RPBE predicts that O8 Si3 Sn1 (C2) (remark: doubtful: it includes the strain energy of another functional's geometry) has an E$_f$ of -2.25 eV per atom.
MACE-MPA-0 (machine-learned potential) predicts that Na1 P1 Zn1 (P4/nmm) has an E$_f$ of -0.42 eV per atom.
Experimentally, B1 N1 (F-43m) has a formation enthalpy of -266.9 kJ/mol (powder, 298.15 K, fluorine bomb calorimetry). PET-OMAD-S (machine-learned potential) gives B1 N1 (F$\bar{4}$3m) (remark: doubtful: it includes the strain energy of another functional's geometry) an E$_f$ of -1.39 eV per atom.
rev-vdW-DF2 gives HfTi3Si4 (Pm) an E$_f$ of -0.77 eV per atom.
PBE predicts that Al2 Ga2 N3 Sb1 (P3m1) has an E$_f$ of -0.64 eV per atom.
LDA gives Al3 Cu1 Ni1 Ru1 (Amm2) an E$_f$ of -0.57 eV per atom.
PBE predicts that Nb1 O4 W1 (Cmmm) has an E$_f$ of -2.19 eV per atom.
PET-MAD-S 1.6 (machine-learned potential) predicts that Al1 F4 Tl1 (P4/mmm) has an E$_f$ of -3.27 eV per atom.
PW91 gives Hf1 O6 Sr2 Zr1 (P4mm) (remark: doubtful: it includes the strain energy of another functional's geometry) an E$_f$ of -3.47 eV per atom.
PBEsol gives TiV2NbO8 (C2/m) (remark: doubtful: it includes the strain energy of another functional's geometry) an E$_f$ of -2.83 eV per atom.
PET-MAD-S 1.6 (machine-learned potential) predicts that Mo3 Se8 Sn1 (Pmm2) (remark: doubtful: it includes the strain energy of another functional's geometry) has an E$_f$ of -0.46 eV per atom.
PBE predicts that Hf1 O7 Ti1 Y2 (Cm) has an E$_f$ of -3.34 eV per atom.
r²SCAN+D3(BJ) predicts that Se1 Te3 Zn4 (P$\bar{4}$3m) (remark: doubtful: it includes the strain energy of another functional's geometry) has an E$_f$ of -0.58 eV per atom.
PET-OMAD-S (machine-learned potential) predicts that TaNb3N4 (P3m1) has an E$_f$ of -1.15 eV per atom.
PET-OMat-S (machine-learned potential) gives AgCuNiSn (Pmm2) an E$_f$ of 0.02 eV per atom.
PET-OMat-S (machine-learned potential) gives Mn2 Ni1 S4 (Fd$\bar{3}$m) an E$_f$ of -0.62 eV per atom.